Computed values

In the lab, AgInTe2 (I-42d) shows a volume of 33.02 Å³/atom (diffraction). Within DFT-r2SCAN, AgInTe2 (space group Amm2) is found to have a mean atomic volume of 34 Å3/atom.
Ti2SSeTe2 (space group R3m, no. 160) was studied in HSE06+D3(BJ), where its calculated band gap Eg equals 0.8 eV.
Cu2Cr3TaS8 (space group R-3m, no. 166) was studied in r²SCAN+rVV10 (remark: not the ground state), where its D(E) averaged from about 0.4 eV below to about 0.4 eV above EF equals 0.125 states/eV per atom, its DOS spin polarization near EF equals 20.02 % and its maximum local spin moment equals 2.855 μB.
Mg3MoO6 (space group R3, no. 146) was studied in MS2, where its enthalpy of formation equals -2.6 eV per atom.
La2Zr2O7 (space group Fd-3m) was studied in SCAN (remark: doubtful), where its directionally averaged hole effective mass (harmonic mean) equals 0.820 m_e.
KNaZnO2 (space group C2/m, no. 12) was studied in DFT-r2SCAN, where its electron effective mass equals 0.34 m_e.
PbZrO3 (space group R-3c, no. 167) was studied in revTPSS, where its electron effective mass equals 0.40 m_e.
Y8GaSb3Te4 (space group R-3m, no. 166) was studied in DFT-PBEsol, where its mean atomic volume equals 28 Å3/atom.
Rh5Al3 (space group Cmmm) was studied in DFT-r2SCAN, where its D(E) averaged from about 0.2 eV below to about 0.2 eV above EF equals 0.526 states/eV per atom.
Measurements on N (Pa-3) find a = 5.66 Å (cubic) and a density of 1.026 g/cm³ (face-centred cubic, single crystal). alpha-nitrogen (N) was studied in rev-vdW-DF2, where its length of lattice vector a equals 5.503 Å, its density equals 1.117 g cm⁻³, its mean nearest-neighbor separation equals 1.111 Å, its smallest first-neighbour distance of nitrogen equals 1.111 Å and its maximum first-shell bond length around nitrogen equals 1.111 Å.
Ni2CoAl3 (space group P4/mmm, no. 123) was studied in DFT-PBEsol, where its incompressibility equals 179 GPa.
Within r²SCAN+rVV10, Si6H18F2N2Pd (space group C2/m) is found to have a density of 1.800 g cm⁻³, a mean nearest-neighbor separation of 1.438 Å, a length of lattice vector a of 9.486 Å, a b of 7.871 Å, a length of lattice vector c of 8.880 Å and a lattice parameter β (conventional cell) of 92.13 deg.
Within HISS, HfZrCo4 (space group P-3m1, no. 164) (remark: doubtful: the cell isn't fully relaxed) is found to have a D(E) averaged from about 0.4 eV below to about 0.4 eV above EF of 0.360 states/eV per atom, a DOS spin polarization near EF of 11.73 % and a maximum local spin moment of 1.806 μB.
Within DFT-HSE06, TiZrVTe6 (space group Cm, no. 8) (remark: doubtful: it includes the strain energy of another functional's geometry) is found to have an enthalpy of formation of -0.8 eV per atom.
Within DFT-PBEsol, Cu2SiSe3 (space group Cc) (remark: doubtful: the gap is so narrow that the bands may be inverted) is found to have an electron effective mass of 0.06 m_e.
Zr2Te (space group Cmcm, no. 63) was studied in DFT-r2SCAN, where its mean atomic volume equals 22 Å3/atom.
Mn2CoGe (space group P4/mmm) (+3% biaxial strain in the (001) plane) was studied in HSE12 (remark: doubtful: it relaxed to a cell whose proportions differ from the given one's by over 8%), where its D(E) averaged from about 0.2 eV below to about 0.2 eV above EF equals 0.212 states/eV per atom, its DOS spin polarization near EF equals 7.75 %, its maximum local spin moment equals 4.354 μB, its E_strained − E_unstrained equals 12.68 meV/atom and its mean in-plane stress σ∥ (positive = tensile) equals 3.776 GPa.
Within DFT-r2SCAN, V3MnIr4 (space group Cmmm, no. 65) (remark: doubtful) is found to have a length of lattice vector a of 7.154 Å, a b of 7.828 Å, a length of lattice vector c of 3.941 Å, a density of 14.69 g cm⁻³ and a mean nearest-neighbor separation of 2.614 Å.
La2IrRu2Ni (space group C2/m) was studied in DFT-PBEsol, where its mean atomic volume equals 18 Å3/atom.
WPt2S4Se2 (space group P3m1) was studied in MS2, where its D(E) averaged from about 0.2 eV below to about 0.2 eV above EF equals 0.118 states/eV per atom.
Zr2Cu3AgGe4 (space group C222, no. 21) was studied in DFT-PBEsol, where its enthalpy of formation equals -0.3 eV per atom.
Lu2SnTe (space group I-42d, no. 122) was studied in MS2, where its calculated min. direct gap equals 0.408 eV.
FrRbK2Cl4 (space group P2/m, no. 10) (on the lattice of CsRbK2Cl4) was studied in DFT-HSE06, where its calculated min. direct gap equals 5.999 eV and its median photon energy hν for optical transitions equals 11.93 eV.
Na3Ba3Sb2Bi (space group P-62m, no. 189) (+2.4% shear strain between [11-20] and [0001]) was studied in DFT-r2SCAN, where its electron effective mass equals 0.24 m_e.
Within DFT (LDA), LiAlSe2 (space group I-42d, no. 122) (remark: doubtful: it includes the strain energy of another functional's geometry) is found to have an enthalpy of formation of -1.1 eV per atom.
HfVSn2S8 (space group P3m1, no. 156) (-0.5% biaxial strain in the (0001) plane) was studied in rev-vdW-DF2, where its length of lattice vector a equals 3.561 Å, its length of lattice vector c equals 23.19 Å, its density equals 4.716 g cm⁻³, its mean nearest-neighbor separation equals 2.521 Å, its smallest first-neighbour distance of hafnium equals 2.532 Å and its maximum first-shell bond length around hafnium equals 2.532 Å.
Within mBEEF, CaSnO2 (space group Pmmn, no. 59) is found to have a calculated band gap Eg of 0.7 eV.
Measurements on unstrained LaFeO3 (Pnma) find a volume of 12.14 Å³/atom (275 K, diffraction). rhombohedral LaFeO3 (space group R-3c, no. 167) (+2% uniaxial strain along [11-20]) was studied in DFT-PBEsol (remark: doubtful), where its mean atomic volume equals 11 Å3/atom.
Within DFT-PBEsol, CaLaCd (space group I4mm, no. 107) is found to have a softest optical mode frequency at q = 0 (negative if unstable) of 92.85 cm⁻¹.
Within LAK, Ni2AuSn (space group F-43m, no. 216) (on the lattice of Ni2CuSn) is found to have a D(E) averaged from about 0.2 eV below to about 0.2 eV above EF of 0.480 states/eV per atom, a mean Fermi speed of 7.179 10⁵ m/s and a maximum local spin moment of 0.000 μB.
La2CoGa8 (space group P4/mmm, no. 123) (on the lattice of Lu2CoGa8) was studied in DFT (LDA), where its calculated band gap Eg equals 0.0 eV.
Within PET-OMAD-S (machine-learned potential), ScZr2NbC4 (space group P-1, no. 2) is found to have a mean atomic volume of 12 Å3/atom.